Calculated properties

According to DFT (PBE), CoNiSn2 in Pmm2 has a volume of 16.8 Å³ per atom.

At the PBE0 level, KTaO3 in Pm-3m (+1% biaxial strain in the (001) plane) shows a computed smallest direct gap of 4.756 eV. Experiment gives unstrained KTaO3 (Pm-3m) a smallest direct gap of 4.15 eV (295 K, spectroscopic ellipsometry).

At the SevenNet-l3i5 (machine-learned potential) level, VTaC2 in P4/mmm shows a volume of 10.4 Å³ per atom.

According to DFT (PBE), LaLuAl2O6 in I-42m (+1% uniaxial strain along [110]) has a computed smallest direct gap of 3.908 eV.

According to DFT (PBE), β-germanium nitride has a lattice constant a of 8.157 Å, a lattice constant c of 3.124 Å, a density of 5.054 g/cm³, a mean distance to the nearest neighbour of 1.860 Å, a shortest distance from Ge to its first shell of neighbours of 1.858 Å and a longest distance from Ge to its first shell of neighbours of 1.871 Å. In experiments on it, a = 8.038, c = 3.074 Å (powder). In experiments on Ge3N4 (rhombohedral, R-3), the density is 5.25 g/cm³ (pycnometry).

At the HSE06@PBE level, Ba2YNbO6 in Fm-3m (-1% biaxial strain in the (111) plane) shows a computed smallest direct gap of 4.884 eV. Measurements on unstrained Ba2YNbO6 (Fm-3m) find a band gap of 3.8 eV (powder, diffuse reflectance).

At the rSCAN level, Mo7CrN8 in P3m1 shows a volume of 9.8 Å³ per atom.

At the DFT (PBE) level, Cu2PbO2 in C2/c (-1.5% biaxial strain in the (001) plane) shows a lattice constant a of 8.144 Å, a lattice constant b of 8.318 Å, a lattice constant c of 6.160 Å, a density of 7.870 g/cm³, a mean distance to the nearest neighbour of 1.958 Å and a shortest distance from Cu to its first shell of neighbours of 1.873 Å. Experiment gives Cu2PbO2 (C2/c) a = 8.223, b = 8.289, c = 6.015 Å (diffraction, on the paper's own axes).

At the RPBE level, silicon-III (remark: doubtful) shows a shear modulus (Hill average) of 59.53 GPa, a Young's modulus (Hill average) of 143.1 GPa, an elastic constant C11 of 162.1 GPa, an elastic constant C12 of 38.75 GPa, an elastic constant C44 of 58.17 GPa and a Poisson's ratio (Hill average) of 0.201. In experiments on Si (Fd-3m), the shear modulus is 68.1 GPa (treated as isotropic solid). In experiments on Si (diamond, Fd-3m), the Poisson's ratio is 0.27 (single crystal, 300 K). In experiments on Si (phase not stated), the Young's modulus is 160 GPa (polycrystal, microscale structure).

At the DFT (r2SCAN) level, Ge3C in C2/m (-1% biaxial strain in the (010) plane) shows a longest distance from Ge to its first shell of neighbours of 2.119 Å and a strain normal to the (010) plane of 0.434 %.

At the PBE+U level, LiRh3Ni2O8 in Cm shows a formation energy of -1.33 eV per atom.

According to DFT (PBEsol), Al3As2Sb in Imm2 (+2% biaxial strain in the (001) plane) (remark: doubtful) has a static dielectric constant of 12.7.

At the SCAN level, PtNi3SiGe3 in Pm (remark: doubtful: it includes the strain energy of another functional's geometry) shows a formation energy of -0.48 eV per atom.

At the HSE06@PBE level, NaLaHf2O6 in I-42m shows a computed smallest direct gap of 6.188 eV.

According to PBEsol+U, CdZn5S5Se in P3m1 has an electron effective mass of 0.15 electron masses.

At the rSCAN level, GaBAs2 in P-6m2 (on the lattice of GaBP2) shows a computed smallest direct gap of 0.794 eV.

At the PET-OMat-S (machine-learned potential) level, MoP in P-6m2 (+3.6% uniaxial strain along [11-20], other dimensions held) shows an energy relative to the unstrained cell of 17.25 meV/atom and a uniaxial stress, positive in tension of 10.25 GPa.

According to DFT (PBEsol), pyrochlore Y2Mn2O7 (-0.75% biaxial strain in the (001) plane) has a magnetic moment of 0.55 μB per atom. Experiment gives unstrained Y2Mn2O7 (Fd-3m) a saturation moment per atom of 0.4818 μB (powder, 5 K, magnetization versus field).

At the SevenNet-l3i5 (machine-learned potential) level, YAlGa in Cmcm shows a shear modulus (Hill average) of 21.94 GPa, a Young's modulus (Hill average) of 59.60 GPa, a Poisson's ratio (Hill average) of 0.358, a longitudinal speed of sound in a polycrystal of 4.500 km/s, a transverse speed of sound in a polycrystal of 2.114 km/s and an elastic Debye temperature of 257.1 K.

According to DFT (PBEsol), Li2ZnTiH8 in P-1 (+3% uniaxial strain along [001]) has a lattice constant a of 5.322 Å, a lattice constant b of 5.696 Å, a lattice constant c of 7.461 Å, a density of 2.234 g/cm³, a mean distance to the nearest neighbour of 1.752 Å and a shortest distance from H to its first shell of neighbours of 1.569 Å.

According to DFT (PBE), cerium hexaboride in Pm-3m (+0.5% uniaxial strain along [111]) has a largest spin moment on one atom of 0.690 μB, an energy relative to the unstrained cell of 0.131 meV/atom and a uniaxial stress, positive in tension of 0.928 GPa. As measured, unstrained CeB6 (CaB6 type, Pm-3m) has an ordered moment of 0.7 μB (for Ce, 1.3 K).

At the DFT (PBEsol) level, La2CuTiS6 in Fm-3m shows a volume of 19.7 Å³ per atom.

At the PET-OMAD-S (machine-learned potential) level, Cd2Sn2AsP3 in Cm shows a formation energy of -0.06 eV per atom.

According to DFT (PBEsol), RbInBr4 in P21/c has an electron effective mass of 0.48 electron masses.

According to MS2, NbWMoSi6 in Imm2 (at 8 GPa) has a computed band gap of 0.00 eV.

At the DFT (PBE) level, aluminum tantalate in Cmmm shows an elastic Debye temperature of 619.8 K.

At the DFT (PBEsol) level, BaSrIrO4 in I4mm shows a lattice constant a of 3.941 Å, a lattice constant c of 12.92 Å, a density of 7.962 g/cm³, a mean distance to the nearest neighbour of 2.155 Å, a shortest distance from Ba to its first shell of neighbours of 2.521 Å and a longest distance from Ba to its first shell of neighbours of 2.844 Å.

According to DFT (PBE), TlNaCl2 in R-3m (remark: without LO-TO splitting) has a highest zone-center phonon of 161 cm⁻¹.

According to PET-OMat-S (machine-learned potential), Zn2SSe in P3m1 (+1.5% biaxial strain in the (0001) plane) has a volume of 22.4 Å³ per atom.

According to MACE-MPA-0 (machine-learned potential), HgBa2CoO4 in P4/mmm (remark: without LO-TO splitting) has a highest zone-center phonon of 549 cm⁻¹.

At the DFT (PBEsol) level, Pb2SeSO6 in Pm shows a formation energy of -1.25 eV per atom.

At the DFT (PBEsol) level, cadmium metastannate in R3m shows a volume of 13.3 Å³ per atom.